Experiment gives GaP (F-43m) at ambient pressure a volume of 20.24 Å³/atom (diffraction). Calculations on wurtzite gallium monophosphide (at 1.5 GPa) with GFN1-xTB (tight binding) yield a volume per atom of 22.1 Å³ per atom.